r2SCAN predicts that orthorhombic CaMgAuGa in Cmc21 has an atomic volume of 21.4 Å³ per atom.

r2SCAN gives tetragonal SrFeGaP in P4/nmm an atomic volume of 21.1 Å³ per atom.

r2SCAN predicts that monoclinic Ti6P2O in C2/m has an atomic volume of 13.8 Å³ per atom.

r2SCAN predicts that hexagonal LaCuSb in P63/mmc has an atomic volume of 24.9 Å³ per atom.

r2SCAN predicts that Y2Fe3B6 in Cmmm has an atomic volume of 10.8 Å³ per atom.

r²SCAN+rVV10 gives hexagonal Hg3AsSe4Br in P63mc an atomic volume of 27.4 Å³ per atom.

r2SCAN predicts that rhombohedral FeIr2Pd in R3m has an atomic volume of 13.9 Å³ per atom.

r²SCAN+U+rVV10 gives CsTi(C2O4)2·5H2O in P21/m an atomic volume of 9.7 Å³ per atom.

r2SCAN gives tetragonal BaRuAgP in P4/nmm an atomic volume of 23.5 Å³ per atom.

r2SCAN gives monoclinic ZrMo5 in C2/m an atomic volume of 16.5 Å³ per atom.

r2SCAN predicts that trigonal TiTaMo in P3m1 has an atomic volume of 16.7 Å³ per atom.

r²SCAN+U gives triclinic Fe3VSb2(PO4)6 in P1 an atomic volume of 13.2 Å³ per atom.

r²SCAN+rVV10 gives rhombohedral Sb3Te in R-3m an atomic volume of 29.9 Å³ per atom.

r²SCAN+rVV10 predicts that TlHoGeBr6 in P312 has an atomic volume of 34.5 Å³ per atom.

r²SCAN+rVV10 gives RbKH in R-3m an atomic volume of 40.2 Å³ per atom.

r²SCAN+U predicts that orthorhombic ferric arsenate in Imma has an atomic volume of 13.3 Å³ per atom. Experimentally, it has a volume of 13.14 Å³/atom (293 K, diffraction).

r2SCAN predicts that orthorhombic HfCo5 in Cmmm has an atomic volume of 12.2 Å³ per atom.

r2SCAN gives K3NaF6 in C2/c an atomic volume of 18.6 Å³ per atom.

r²SCAN+U predicts that Eu4NiRe2O12 in R3m has an atomic volume of 12.4 Å³ per atom.

r2SCAN predicts that Fe2Rh3Cu in P-3m1 has an atomic volume of 13.2 Å³ per atom.

r2SCAN gives rhombohedral Y3Pt8Cu in R3m an atomic volume of 18.1 Å³ per atom.

r2SCAN gives monoclinic Na2PtH2F8 in C2/m an atomic volume of 11.4 Å³ per atom.

r2SCAN predicts that BaMgPt2Ga in I-4m2 has an atomic volume of 21.8 Å³ per atom.

r²SCAN+rVV10 predicts that triclinic C6H5N5 in P-1 has an atomic volume of 9.5 Å³ per atom. In experiments on it, the volume is 10.25 Å³/atom (293 K, diffraction).